Computed values

| Formula | Space group | System | Theory | Remark | Result | experiment |
|---|---|---|---|---|---|---|
| LiAsO₂ | #166 | on the lattice of LiSbO2 | PBE+D3(BJ) | - | computed band gap 0.5 eV | - |
| VTiCN | #123 | +1% uniaxial strain along [001] | DFT-PBEsol | - | computed band gap 0.0 eV | - |
| Pt₅B₄ | #194 | on the lattice of Rh5B4 | RPBE | - | computed band gap 0.0 eV | - |
| Ti₂N | #164 | - | MS2 | doubtful: it includes the strain energy of another functional's geometry | formation energy -1.3 eV per atom | Ti2N (P42/mnm): formation enthalpy = -397.4 kJ/mol (handbook value quoted as experimental) |